DFT results

fluorite-type chromium dihydride by MACE-MPA-0 (machine-learned potential) (remark: not the ground state) => shear modulus (Hill average) 71.90 GPa, Young's modulus (Hill average) 175.4 GPa, elastic constant C11 217.1 GPa, elastic constant C12 47.72 GPa, elastic constant C44 64.44 GPa, Poisson's ratio (Hill average) 0.220
orthorhombic Pt3 Sb1 Sn1 Zn3 (Pmm2) by revPBE => density of states within about 0.2 eV of the Fermi level 0.291 states/eV per atom
tetragonal Al4 Ba1 (I4/mmm) by revPBE => lowest optical phonon at the zone centre (negative if imaginary) 75.54 cm⁻¹
orthorhombic C1 Hf2 N3 Zr2 (Imm2), +2% biaxial strain in the (010) plane, other dimensions held by GGA-PBE => density of states within about 0.2 eV of the Fermi level 0.268 states/eV per atom
ThCN (C2/m), -1% biaxial strain in the (100) plane by GGA-PBEsol => energy relative to the unstrained cell 1.026 meV/atom, mean in-plane stress, positive in tension -1.022 GPa
TiGeSi2N4O2 (P1), -1% uniaxial strain along [010] by GGA-PBEsol => lattice constant a 5.076 Å, lattice constant b 5.435 Å, lattice constant c 5.518 Å, density 3.248 g/cm³, mean distance to the nearest neighbour 1.710 Å, shortest distance from Ti to its first shell of neighbours 1.807 Å
PbSrTi2O6 (Fm-3m), +1% uniaxial strain along [001] by GGA-PBEsol => calculated smallest direct gap 1.908 eV
trigonal Al1 Ga5 P6 (P3m1) by GGA-PBEsol => volume 20.2 Å³ per atom
rock-salt gallium nitride by GGA-PBEsol => energy relative to the wurtzite structure 340.1 meV/atom
half-Heusler LiAuSb by r²SCAN => volume 21.6 Å³ per atom
InGa2P3 (R3), at 3 GPa by GGA-PBEsol => volume 21.3 Å³ per atom
orthorhombic Nb1 O8 Ti1 V2 (Cmm2) by AM05 => magnetic moment 0.25 μB per atom
trigonal ordered Mg0.375Zn0.625O (P3m1), P3m1 order with 25% unlike pairs by GGA-PBEsol => density 4.632 g/cm³, mean distance to the nearest neighbour 1.971 Å, lattice constant a 3.254 Å, lattice constant c 20.63 Å
tetragonal La2 Mg1 O6 Ti1 (P4/mmm) by GGA-PBEsol => volume 11.8 Å³ per atom; vs experimental value: La2 Mg1 O6 Ti1 (P21/c): volume 12.10 Å³/atom (diffraction)
CdI2-type tin diselenide by PBE+D3(BJ) => volume 25.6 Å³ per atom; vs experimental value: volume 25.73 Å³/atom (diffraction)
tetragonal As3 Ca2 In3 (P4mm), +0.5% uniaxial strain along [110] by SevenNet-l3i5 (machine-learned potential) => energy relative to the unstrained cell 0.026 meV/atom, uniaxial stress, positive in tension 0.061 GPa
monoclinic Cl6 Ge1 K2 Sn1 (Pm) by MS2 => electron effective mass 1.74 electron masses
ZrVMn (Imma), +1.5% uniaxial strain along [010] by MACE-MPA-0 (machine-learned potential) (remark: doubtful: it relaxed to a cell whose proportions differ from the given one's by over 8%) => volume 15.5 Å³ per atom
Ti4CN3 (Pm-3m), at 7.5 GPa by GGA-PBEsol => lowest optical phonon at the zone centre (negative if imaginary) 287.0 cm⁻¹
trigonal As1 Bi1 Ga2 (P3m1), -2% uniaxial strain along [1-100] by GGA-PBE => mean transverse strain 0.503 %
orthorhombic Hf1 O6 Sr2 Ti1 (Pmm2), +2% uniaxial strain along [010] by GGA-PBEsol => lattice constant a 3.994 Å, lattice constant b 8.091 Å, lattice constant c 4.036 Å, density 6.335 g/cm³, mean distance to the nearest neighbour 2.095 Å, shortest distance from O to its first shell of neighbours 1.845 Å
rhombohedral As2 B1 Ga1 (R3m) by GGA-PBEsol => lattice constant a 3.691 Å, lattice constant c 18.48 Å, density 5.266 g/cm³, mean distance to the nearest neighbour 2.177 Å, shortest distance from Ga to its first shell of neighbours 2.358 Å, longest distance from Ga to its first shell of neighbours 2.448 Å
Mo2SSe3 (P-3m1), P-3m1 order with 5% unlike pairs by r²SCAN (remark: doubtful: it includes the strain energy of another functional's geometry) => energy relative to the P3m1 order 0.866 meV/atom
tetragonal ordered Hf0.5Zr0.5N (P4/nmm) by GGA-PBE => density 10.35 g/cm³, mean distance to the nearest neighbour 2.265 Å, lattice constant a 3.231 Å, lattice constant c 9.154 Å, mean distance from the Zr site to its 6 nearest neighbours 2.295 Å
GeSiO4 (C2) by GGA-PBE (remark: doubtful) => hole mass (harmonic mean over directions) 3.357 m_e
monoclinic Al2 Ga1 In3 N6 (Cm), +1.2% biaxial strain in the (001) plane by HSE06@PBE => calculated band gap 1.94 eV
monoclinic B1 C1 Co2 Fe2 (Pm) by PET-OMat-S (machine-learned potential) => bulk modulus 216 GPa
cubic Cu7 Ni1 (Fm-3m), -2.4% biaxial strain in the (001) plane, other dimensions held by GGA-PBEsol => density of states within about 0.2 eV of the Fermi level 0.318 states/eV per atom, energy relative to the unstrained cell 16.83 meV/atom, mean in-plane stress, positive in tension -10.21 GPa
wurtzite magnesium telluride, started as Cmc21 by GGA-PBEsol => energy relative to the wurtzite structure 0.00 meV/atom
orthorhombic C1 N1 Nb2 (Imm2), +1.5% biaxial strain in the (001) plane by GGA-PBE => volume 11.5 Å³ per atom
tetragonal Ge1 Hf2 O8 Si1 (I-4) by MACE-MPA-0 (machine-learned potential) => shear modulus (Hill average) 96.47 GPa, Young's modulus (Hill average) 252.9 GPa, elastic constant C11 411.2 GPa, elastic constant C12 168.2 GPa, elastic constant C13 140.2 GPa, elastic constant C33 312.0 GPa
orthorhombic WS3 (tungsten trisulfide) (Cmcm) by GGA-PBEsol => formation energy -0.04 eV per atom